1. ScZrGe$_4$ (F$\bar{4}$3m): r2SCAN-L density of states within about 0.2 eV of the Fermi energy 0.893 states/eV per atom
2. Rb$_3$TaSe$_2$Po$_2$ (Fmm2): DFT-r2SCAN ε$_s$ 7.6
3. SnGe$_2$ (Pnnm): DFT-r2SCAN mass density 6.249 g/cm³, average nearest-neighbor distance 2.590 Å, unit-cell parameter a 6.283 Å, b-axis lattice constant 7.058 Å, unit-cell edge length c 3.163 Å, mean distance between the tin site and the 6 closest atoms 2.862 Å
4. AlBAs2 (R3m): vdW-DF-cx mean atomic volume 18.4 A^3/atom
5. Sr$_2$CuZn (Amm2): DFT-HSE06 density of states within about 0.2 eV of the Fermi energy 0.571 states/eV per atom, mean carrier speed at the Fermi energy 4.950 10⁵ m/s
6. NiPtSn2 (P-3m1): DFT-HSE06 stiffness matrix element C13 90.07 GPa, stiffness matrix element C33 254.1 GPa, stiffness matrix element C44 75.00 GPa, ν (Hill average) 0.331, polycrystalline longitudinal sound velocity 4.276 km/s, isotropic aggregate V$_S$ 2.151 km/s
7. K$_2$GeCl$_6$ (I4/m), shear strain of +3% between the [100] and [001] directions: DFT-r2SCAN (remark: without LO-TO splitting) highest Γ-point phonon frequency 315 cm^-1
8. magnesium aluminate spinel (Fd$\bar{3}$m), [111] axis strained uniaxially by -4.5%: DFT-PBEsol mean atomic volume 9.3 A^3/atom; vs lab value: unstrained MgAl2O4 (Fd-3m): volume 9.87 Å³/atom (diffraction)